DFT results

HSE06 hybrid DFT run on MoWAl (Cmcm) (remark: without LO-TO splitting) finished: highest phonon wavenumber at q = 0 (without LO–TO splitting) = 361 cm-1
SevenNet-0 (machine-learned potential) run on La2Ni8PtSi (Immm) finished: shear modulus (VRH average) = 42.12 GPa, Young's modulus (Voigt–Reuss–Hill average) = 114.3 GPa, VRH Poisson's ratio = 0.357, polycrystalline longitudinal elastic wave velocity vl = 4.568 km s⁻¹, vt (polycrystal) = 2.153 km s⁻¹, Debye temperature ΘD from the average sound velocity = 293.9 K
DFT (PBEsol) run on ZnIn2Se4 (P-42m), +1% biaxial strain in the (001) plane (remark: without LO-TO splitting) finished: highest phonon wavenumber at q = 0 (without LO–TO splitting) = 208 cm-1
BLYP run on CaCu2SiS4 (I-42m), +1.6% uniaxial strain along [100] finished: V/N = 21.4 Å³/atom
DFT (PBEsol) run on B1 InP finished: V/N = 20.3 Å³/atom; vs expt.: InP (F-43m): volume 25.27 Å³/atom (diffraction)
B3LYP run on Ruddlesden-Popper Ba2ZrO4, at 9 GPa finished: calculated bandgap = 5.03 eV
PET-OMAD-S (machine-learned potential) run on PtAlSi (F-43m) finished: E_form = -0.75 eV atom⁻¹
vdW-DF3-opt2 run on Ta2Si (I4/mcm) finished: lowest optical-branch frequency at the BZ center (negative for an imaginary mode) = 104.9 cm-1
HSE06 hybrid DFT run on LaGaTe2 (Pmc2_1) finished: E_form = -1.29 eV atom⁻¹
DFT (PBEsol) run on Cs2MgC2O6 (R-3m) (remark: doubtful: it relaxed to a cell whose proportions differ from the given one's by over 8%) finished: Debye temperature ΘD from the average sound velocity = 267.6 K
WC run on PbO2 (I41/amd) finished: density of states within about 0.2 eV of the Fermi energy = 0.519 states/eV per atom
HSE06 hybrid DFT run on La2RhPtGa6 (Amm2) finished: E_form = -0.89 eV atom⁻¹
r2SCAN+D4 run on Mg2Hg2Se3Te (P3m1), +1% biaxial strain in the (0001) plane finished: calculated bandgap = 0.40 eV
DFT (PBEsol) run on CdZn3Hg2S5Se (Cm), +3.6% biaxial strain in the (001) plane, other dimensions held finished: E_strained − E_unstrained = 25.51 meV per atom, mean in-plane stress σ∥ (positive = tensile) = 4.675 GPa
HSE06 hybrid DFT run on Ni5Sn (R32) finished: lowest optical-branch frequency at the BZ center (negative for an imaginary mode) = 97.02 cm-1
vdW-DF3-opt1 run on InGa3PSbAs2 (Pmm2) finished: excess enthalpy over a mechanical mixture of Pmm2 InGa3PAs3 and Pmm2 InGa3PSb3 = 1.642 meV per atom
SOGGA11 run on Hg3ZnTe4 (Amm2), at 4 GPa (remark: without LO-TO splitting) finished: highest phonon wavenumber at q = 0 (without LO–TO splitting) = 198 cm-1
r2SCAN meta-GGA run on YNiC2 (Amm2) finished: vt (polycrystal) = 4.190 km s⁻¹, Debye temperature ΘD from the average sound velocity = 602.3 K; vs expt.: YNiC2 (Cm): Debye temperature 582 K (calorimetric, relaxation calorimetry)
SevenNet-l3i5+D3(BJ) (machine-learned potential) run on BaSb2B2O7 (R32) finished: lowest optical-branch frequency at the BZ center (negative for an imaginary mode) = 59.35 cm-1
r2SCAN meta-GGA run on SnGeSeTe (R3m), -1.5% biaxial strain in the (0001) plane finished: lattice parameter along the a axis = 4.142 Å, lattice parameter c = 22.64 Å, ρ = 5.894 g/cm^3, average nearest-neighbor distance = 2.804 Å, shortest center-to-vertex distance in the Sn coordination polyhedron = 2.801 Å, longest Sn–X distance (X = first-shell neighbor) = 2.801 Å
BEEF-vdW run on In4SOTe4 (Imm2) finished: calculated bandgap = 0.49 eV
DFT (PBEsol) run on CsRbH4As2 (Pm) finished: E_form = -0.22 eV atom⁻¹
SOGGA run on PoO2 (Fm-3m), +3% biaxial strain in the (001) plane finished: E_strained − E_unstrained = 26.68 meV per atom, mean in-plane stress σ∥ (positive = tensile) = 10.58 GPa
SOGGA11 run on Tl3TaTe4 (I-43m) (remark: without LO-TO splitting) finished: highest phonon wavenumber at q = 0 (without LO–TO splitting) = 215 cm-1